Calculated properties

crystal	space group	case	functional	remark	result	experimental value
Cu3Ti-type Cu₃Sn	-	+1.2% biaxial strain in the (001) plane	DFT-LDA	-	mean density of states in a window of roughly ±0.2 eV centred on EF 0.251 states/eV per atom; total energy per atom referenced to zero strain 1.945 meV/atom; average in-plane stress (tensile positive) 2.003 GPa	-
LaInSeTe	R3m	-	MACE-MPA-0 (machine-learned potential)	-	average volume per atom 35.3 Å³ per atom	-
BN	P-6m2	+1.5% biaxial strain in the (0001) plane	rev-vdW-DF2	-	average volume per atom 9.1 Å³ per atom	unstrained BN (F-43m): volume = 5.91 Å³/atom (diffraction)
cesium rubidium strontium iodide CsRbSr₂I₆	P4/mmm	at 4 GPa	HSE	-	calculated energy band gap 4.67 eV	-
stannite-type Cu₂CdSnSe₄	-	-2.4% biaxial strain in the (001) plane, other dimensions held	GGA-PBEsol	-	frequency of the lowest Γ-point optical mode (negative values denote imaginary frequencies) 36.15 1/cm	-
sodium lutetium titanium oxide NaLuTi₂O₆	Amm2	at 2.5 GPa	GGA-PBE	-	average volume per atom 11.6 Å³ per atom	-
indium copper oxide InCu₇O₄	P2/m	+3% biaxial strain in the (100) plane, other dimensions held	r²SCAN	-	conduction-band effective mass 0.24 m₀	-
lead germanide PbGe₇	I4̄2m	-	GGA-PBE	-	mean density of states in a window of roughly ±0.2 eV centred on EF 0.060 states/eV per atom	-
rubidium sodium bismuth fluoride Rb₂NaBiF₆	P4/mmm	-	PET-MAD-S 1.6 (machine-learned potential)	-	bulk modulus B0 38 GPa	-
In4PAs3	P-43m	+1.6% uniaxial strain along [111], other dimensions held	r²SCAN	-	nearest-neighbor distance averaged over all atoms 2.614 Å; min. P–1NN distance 2.591 Å; longest P bond length in the first coordination shell 2.605 Å	-
lithium tin tungsten oxide Li₂SnWO₆	R3	-	GGA-PBE	-	average volume per atom 10.8 Å³ per atom	-
Mn	Fm-3m	-	DFT-LDA	-	mean density of states in a window of roughly ±0.2 eV centred on EF 1.393 states/eV per atom; average Fermi velocity 4.303 10⁵ m/s; G_VRH 148.2 GPa; VRH Young's modulus 389.2 GPa; C11 474.5 GPa; C12 283.9 GPa	Mn (A12, I-43m): Young's modulus = 196.13 GPa; Mn (α, complex cubic, I-43m): shear modulus = 77.6 GPa
HfMoCN	R3m	-	LAK	doubtful: it includes the strain energy of another functional's geometry	enthalpy of formation -0.78 eV/atom	-
hafnium zirconium oxide HfZrO₄	Pmmn	-	GGA-PBEsol	-	calculated energy band gap 4.09 eV	-
Pt₂GeSi	Pmc2₁	+2% biaxial strain in the (001) plane	SevenNet-0 (machine-learned potential)	-	total energy per atom referenced to zero strain 4.001 meV/atom; average in-plane stress (tensile positive) 1.904 GPa	-
Li₂TaSbO₆	R3̄	-	GGA-PBE	-	ρ 6.340 g/cc; nearest-neighbor distance averaged over all atoms 1.985 Å; cell parameter a 5.202 Å; c-axis length 13.83 Å; average of the 3 shortest interatomic distances from the Li site 1.981 Å	-
KH₂PO₃Te	Cm	-1.2% uniaxial strain along [010]	PET-MAD-S 1.6 (machine-learned potential)	-	average volume per atom 16.6 Å³ per atom	-
zinc blende GaN	-	-	r²SCAN	-	bulk modulus B0 198 GPa	GaN (hexagonal, P63mc): bulk modulus = 188 GPa
Y₃CrCu₅ intermetallic	R3̄	-	GGA-PBE	-	maximum spin magnetic moment on a single atom 3.350 μB	-
Fe5Co2Ni3	P2/m	-	GGA-PBEsol	-	magnetic moment 1.74 μB/atom	-
NaNbO2S	P4/mmm	-	GGA-PBEsol	-	average volume per atom 15.2 Å³ per atom	-
GeZnSeTe	P6̄m2	-	MACE-MPA-0 (machine-learned potential)	doubtful: it includes the strain energy of another functional's geometry	enthalpy of formation -0.12 eV/atom	-
cadmium sulfide CdS	P6̄m2	-	PBE+D3(BJ)	-	ρ 5.818 g/cc; nearest-neighbor distance averaged over all atoms 2.750 Å; cell parameter a 3.733 Å; c-axis length 3.417 Å; minimum distance from Cd to any other atom 2.750 Å	CdS (greenockite, hexagonal, P63mc): density = 4.82 g/cm³
osbornite (TiN)	-	+3.6% biaxial strain in the (001) plane, other dimensions held	GGA-PBE	-	nearest-neighbor distance averaged over all atoms 2.125 Å; min. Ti–1NN distance 2.125 Å; longest Ti bond length in the first coordination shell 2.201 Å	-